DFT results

At the DFT (r2SCAN) level, Rh2Zr4O [Fd-3m] shows a formation energy of -1.4 eV/atom.
According to r2SCAN+rVV10, Al2Fe3Ge [P-3m1] (spin-unpolarized) has a formation energy of 0.0 eV/atom.
According to DFT (r2SCAN), Pb15Zr16VO48 [P1] has a formation energy of -2.7 eV/atom.
According to DFT (r2SCAN), BiPd6Sc [P4/mmm] has a formation energy of -0.6 eV/atom.
At the r2SCAN+rVV10 level, Li3Mg2SbO6 [C2/m] shows a formation energy of -2.4 eV/atom.
According to DFT (r2SCAN), Ni2Fe5 [I4/mmm] has a formation energy of 0.0 eV/atom.
At the DFT (r2SCAN) level, PdYTm [Pnma] shows a formation energy of -0.7 eV/atom.
At the DFT (r2SCAN) level, kesterite ZnCu2SiS4 [I-4] shows a formation energy of -0.7 eV/atom.
According to DFT-PBEsol, Mn5B6 [Cmmm] has a formation energy of -0.5 eV/atom.
At the DFT (r2SCAN) level, Sc6Ba5O14 [Cmc21] shows a formation energy of -3.4 eV/atom.
At the DFT (r2SCAN) level, GaCuSr2O3S [P4/nmm] shows a formation energy of -2.2 eV/atom.
At the r2SCAN+rVV10 level, ThAsTe [P4/nmm] shows a formation energy of -1.4 eV/atom.
At the r2SCANh level, MgZn31O16Se16 [C2] shows a formation energy of -1.2 eV/atom.
According to DFT (r2SCAN), Al5Sb3Te3 [Cm] has a formation energy of -0.4 eV/atom.
According to HSE06+D3, Ga2SrAs2O7 [R32] has a formation energy of -1.9 eV/atom.
According to r2SCAN+rVV10, Mo7FeS16 [P-6m2] has a formation energy of -0.9 eV/atom.
According to PBE0, Ca3Na2Si3O10 [C2/c] has a formation energy of -2.9 eV/atom.
According to DFT (r2SCAN), Ho2GaSi [P21/m] has a formation energy of -0.8 eV/atom.
According to r2SCAN+rVV10, Ba2Si [Pnma] has a formation energy of -0.5 eV/atom. Measurements on it find a formation enthalpy of -107 kJ/mol, or -0.371 eV/atom (powder, Knudsen effusion vapour pressures).
According to r2SCANh, Bi7FeGa16S32 [I4] has a formation energy of -0.7 eV/atom.
At the DFT (r2SCAN) level, WLa4Si5O18 [P1] shows a formation energy of -3.2 eV/atom.
According to r2SCAN+U, W12In11CoO48 [Cmmm] has a formation energy of -2.1 eV/atom.
At the r2SCAN+rVV10 level, ordered Ba0.5Ca0.5Ga2O4 [Imm2] shows a formation energy of -2.5 eV/atom.
According to r2SCANh, Bi6Y17SbO36 [P1] has a formation energy of -3.0 eV/atom.
At the DFT (r2SCAN) level, AlCl3 [C2/m] shows a formation energy of -1.8 eV/atom. As measured, it has a formation enthalpy of -705.5 kJ/mol, or -1.828 eV/atom (298 K, Kubaschewski thermochemical tables).
According to r2SCAN+rVV10, NiCeB4 [I4/mmm] has a formation energy of -0.6 eV/atom.
According to r2SCAN+rVV10, Ho3TlC [Pm-3m] has a formation energy of -0.7 eV/atom.
According to hybrid DFT (HSE06), Y6Pd2C [C2/m] has a formation energy of -0.5 eV/atom.
According to DFT (r2SCAN), ScAgBa2O4 [P4/mmm] has a formation energy of -2.7 eV/atom.
According to DFT (r2SCAN), Ni6Fe5Ge [Immm] has a formation energy of -0.1 eV/atom.
At the r2SCAN+rVV10 level, Si2Te [Pmmn] shows a formation energy of 0.1 eV/atom.
According to DFT (r2SCAN), Ir2Hf2La [I4/mmm] has a formation energy of -0.9 eV/atom.